Simulation summary

With GGA-PBEsol, we obtain for Cs3NaAu4 (Pm-3m) a volume of 41 Å³ per atom. With r²SCAN, we obtain for RhIr₂ (P3̄m1) a volume of 14 Å³ per atom. Calculations on Ag₃Cu₂ (C2/m) with EAM (force field) yield a volume of 15 Å³ per atom. Calculations on YTiWIr2 (I-4m2) with MS-B86bl yield a volume of 19 Å³ per atom. With r²SCAN, we obtain for Nb4Ni4SiGe3 (I4mm) (-0.75% uniaxial strain along [110]) a volume of 14 Å³ per atom. With HSE, we obtain for Cd₂BaP₂ (I4/mmm) a volume of 25 Å³ per atom. Calculations on TaCu3 (Pm-3m) with rev-vdW-DF2 yield a volume of 14 Å³ per atom. Experiment gives LaNi2P2 (I4/mmm) at ambient pressure a volume of 15.47 Å³/atom (diffraction). With PET-OMat-S (machine-learned potential), we obtain for LaNi₂P₂ (I4/mmm) (at 5 GPa) a volume of 15 Å³ per atom. Calculations on V4NbC4 (I4/m) with HSEsol+SOC yield a volume of 10 Å³ per atom. With r2SCAN+rVV10, we obtain for VTiCN (R3m) (at 7.5 GPa) a volume of 9 Å³ per atom. Experimentally, TaCo3 (Pm-3m) has a volume of 12.36 Å³/atom (diffraction). Calculations on L12 TaCo3 (Pm-3m) with SevenNet-l3i5 (machine-learned potential) yield a volume of 12 Å³ per atom. In the lab, unstrained Si (Fd-3m) shows a volume of 20.02 Å³/atom (298 K, diffraction). Calculations on hexagonal diamond Si ((112̄0) in-plane biaxial strain of +1%) with CAM-B3LYP yield a volume of 20 Å³ per atom. Calculations on LiScRhSb (F4̄3m) with mBEEF yield a volume of 16 Å³ per atom. Experimentally, Ba2ZnO3 (C2/c) has a volume of 17.36 Å³/atom (diffraction). Calculations on Ba₂ZnO₃ (Immm) with HSE yield a volume of 17 Å³ per atom. With HISS, we obtain for TaSnSe2 (P-6m2) a volume of 23 Å³ per atom. Calculations on ScIrSn (F4̄3m) with r²SCAN yield a volume of 21 Å³ per atom. With r²SCAN, we obtain for TiNi₅ (Cmmm) a volume of 11 Å³ per atom. Calculations on ZrV₃C₄ (Pm3̄m) with optB88-vdW yield a volume of 10 Å³ per atom. With LDA, we obtain for CsNaPdH2 (I4mm) a volume of 20 Å³ per atom. With GGA-PBEsol, we obtain for Sc₂GeSe (R3̄m) a volume of 20 Å³ per atom. Calculations on YLaNi₄Ga₂ (P6̄m2) with r2SCAN+rVV10 yield a volume of 17 Å³ per atom. Calculations on Cs2Li4Br5Cl (I-42m) (at 0.5 GPa) with GGA-PBEsol yield a volume of 27 Å³ per atom. With r2SCAN+SOC, we obtain for Ag₂CdGeSe₂Te₂ (C2) a volume of 29 Å³ per atom. With HSE12s, we obtain for HfNb (Fd3̄m) a volume of 20 Å³ per atom.